Computed values

CaSc2Te4 (space group P2/m); r2SCAN+rVV10; bulk elastic modulus: 40 GPa
Ca3Pd4P4 (space group Immm); r2SCAN; bulk elastic modulus: 108 GPa
In6WO12 (space group R-3), ISPIN = 1; r2SCAN; bulk elastic modulus: 174 GPa
Fe3P (space group I-4); r2SCAN; bulk elastic modulus: 178 GPa; vs observed: bulk modulus = 159 GPa (tetragonal schreibersite, powder, 300 K, synchrotron X-ray diffraction in diamond anvil cell)
Zr9O2N4 (space group P-3c1); r2SCAN; bulk elastic modulus: 199 GPa
AgZnGaS3 (space group Cm); r2SCAN+rVV10; bulk elastic modulus: 75 GPa
Cd4BeTe5 (space group Imm2); r2SCAN+rVV10; bulk elastic modulus: 45 GPa
Li5PS (space group P4/mmm); r2SCAN; bulk elastic modulus: 44 GPa